First-principles data

hybrid DFT (HSE06) run on tetragonal Rb₂HfClBr₅ (I4mm) finished: lattice constant a = 7.690 Å, lattice parameter c = 10.73 Å
DFT (PBEsol) run on hexagonal GdCd₂ (P6/mmm), substitutional Lu on the Gd site, 8.33% Lu finished: lattice constant a = 4.912 Å, lattice parameter c = 3.370 Å, ⟨d⟩ from the doped site to its 14 NNs = 3.291 Å, relative change in mean atomic volume = -0.382 %
DFT (PBEsol) run on tetragonal Ti₃MnRh₄ (P4/mmm) (remark: not the ground state) finished: lattice constant a = 4.146 Å, lattice parameter c = 6.597 Å
DFT (r2SCAN) run on CoTl2GeO6 (R3), Si substituting for Tl (site 2 of 2), 1 in 8 finished: lattice constant a = 5.366 Å, lattice parameter c = 13.37 Å, ⟨d⟩ from the doped site to its 3 NNs = 1.767 Å, relative change in mean atomic volume = -2.352 %
DFT (r2SCAN) run on triclinic Ir₂Rh₃ (P1̄) finished: lattice constant a = 3.816 Å, lattice parameter b = 6.033 Å, lattice parameter c = 6.038 Å
DFT (r2SCAN) run on monoclinic Ga₈P₂As₃Sb₃ (Pm) finished: lattice constant a = 8.210 Å, lattice parameter b = 4.097 Å, lattice parameter c = 11.56 Å
DFT (r2SCAN) run on trigonal MnNiSe₂O₈ (P3̄m1) (remark: not the ground state) finished: lattice constant a = 5.353 Å, lattice parameter c = 6.162 Å
DFT (r2SCAN) run on orthorhombic MgCdSe₂ (Pmc2₁), substitutional In on the Cd site, 1 in 8 finished: lattice constant a = 4.303 Å, lattice parameter b = 7.417 Å, lattice parameter c = 6.987 Å, ⟨d⟩ from the doped site to its 4 NNs = 2.752 Å, relative change in mean atomic volume = 1.204 %
DFT (r2SCAN) run on Na2LaSbTe4 (P2/m), I substituting for Te (next to 1 La, 3 Na and 2 Sb), 1 in 16 finished: lattice constant a = 7.863 Å, lattice parameter b = 4.633 Å, lattice parameter c = 7.896 Å, ⟨d⟩ from the doped site to its 6 NNs = 3.380 Å, relative change in mean atomic volume = 1.629 %
DFT (r2SCAN) run on weberite-type MgAg₂InF₇ finished: lattice constant a = 7.466 Å, lattice parameter b = 10.58 Å, lattice parameter c = 7.804 Å [observed: a = 7.495, b = 10.62, c = 7.832 Å (powder, on the paper's own axes)]
DFT (PBEsol) run on TaAuAg, slab model of the (110) surface, about 8 Å thick finished: lattice constant a = 4.013 Å, lattice parameter b = 12.66 Å, average nearest-neighbor distance ⟨dNN⟩ = 2.810 Å, z_max − z_min of the atomic positions = 6.118 Å
DFT (r2SCAN) run on RbCrS2O8 (P-3), P substituting for O (4-fold site), 1 in 24 finished: lattice constant a = 4.831 Å, lattice parameter c = 8.833 Å, avg. dopant–NN distance = 2.031 Å, relative change in mean atomic volume = 6.847 %
DFT (r2SCAN) run on trigonal Ti₂W₅C₃N₄ (P3m1) finished: lattice constant a = 2.894 Å, lattice parameter c = 19.73 Å
DFT (r2SCAN) run on monoclinic MgCd₂Zn₂O₅ (Cm), substitutional Ga on the Cd site (site 1 of 2), 1 in 10 finished: lattice constant a = 11.10 Å, lattice parameter b = 3.343 Å, lattice parameter c = 8.241 Å, ⟨d⟩ from the doped site to its 4 NNs = 1.878 Å, relative change in mean atomic volume = -1.023 %
DFT (r2SCAN) run on orthorhombic platinum silicide, substitutional Rh on the Pt site, 12.5% Rh finished: lattice constant a = 5.563 Å, lattice parameter b = 3.578 Å, lattice parameter c = 5.980 Å, ⟨d⟩ from the doped site to its 10 NNs = 2.640 Å, relative change in mean atomic volume = -1.327 %
r²SCAN+rVV10 run on MoO3-II (P21/m), Sn substituting for Mo, 1 in 8 finished: lattice constant a = 3.920 Å, lattice parameter b = 3.702 Å, lattice parameter c = 7.060 Å, ⟨d⟩ from the doped site to its 4 NNs = 2.014 Å, relative change in mean atomic volume = 0.809 %